First-principles data

Se2Cl (space group C2/m) | HSE06+D3(BJ) | calculated bandgap energy 1.38 eV
Sb4TeSe3Cl4 (space group P3m1), -0.8% biaxial strain in the (0001) plane | r2SCAN+D3(BJ) | calculated bandgap energy 1.26 eV
Ca3Cu2Hg2P4 (space group P-3m1) | vdW-DF2 (remark: doubtful: the gap is so narrow that the bands may be crossed or inverted) | calculated bandgap energy 0.11 eV
ZnPbO3 (space group R3c), on the lattice of ZnMoO3 | r²SCAN | calculated bandgap energy 0.23 eV
C6H6BFO2 (space group P2_1/c), +1% biaxial strain in the (010) plane | RS-DDH | calculated bandgap energy 6.60 eV
AgLaPt2Al2 (space group P-3m1), on the lattice of MgLaPt2Al2 | r²SCAN | calculated bandgap energy 0.00 eV
C7H10NO5P (space group P-1) | optB86b-vdW | calculated bandgap energy 3.50 eV
tetragonal Zn3P2, -3% biaxial strain in the (001) plane, other dimensions held | HSE06 | calculated bandgap energy 1.09 eV; vs lab value: unstrained Zn3P2 (tetragonal, P42/nmc): band gap 1.5 eV (direct)
TaSe2 (space group Fmm2), +1% biaxial strain in the (010) plane | optB86b-vdW | calculated bandgap energy 0.00 eV; vs lab value: unstrained TaSe2 (2H, P63/mmc): band gap 0 eV (a metal, no gap)
C4H15B11Br6Ge (space group P-1) | PBEsol+D3(BJ) | calculated bandgap energy 3.71 eV
CH7N7O4 (space group Pc) | LAK | calculated bandgap energy 2.70 eV
otavite (CdCO3) (space group R-3c) | r²SCAN | calculated bandgap energy 3.25 eV
Ta2PdS6 (space group C2/m), +3% biaxial strain in the (100) plane | N12 (remark: doubtful: the gap is so narrow that the bands may be crossed or inverted) | calculated bandgap energy 0.05 eV; vs lab value: Ta2PdS6 (C2/m): band gap 0.82 eV (nanostructure, 3 layers)
L12-ordered Fe3Pt, +1% biaxial strain in the (111) plane | HSE06 | calculated bandgap energy 0.00 eV
CaCuO2 (space group Cmmm), +3% biaxial strain in the (010) plane | r²SCAN | calculated bandgap energy 0.00 eV; vs lab value: unstrained CaCuO2 (P4/mmm): band gap 1.5 eV
CaMnF6 (space group R-3) | HSE06 (remark: doubtful: it relaxed to a cell whose proportions differ from the given one's by over 8%) | calculated bandgap energy 5.52 eV